Calculated properties

With r²SCAN+rVV10, we obtain for tetragonal lanthanum copper oxysulfide (space group P4/nmm) a calculated energy band gap of 1.91 eV. In the lab, LaCuOS (P4/nmm) shows a band gap of 3.1 eV. Calculations on triclinic Tl4Ta2S11 (space group P-1) with HSE06, corrected for spin-orbit coupling yield a calculated energy band gap of 2.30 eV.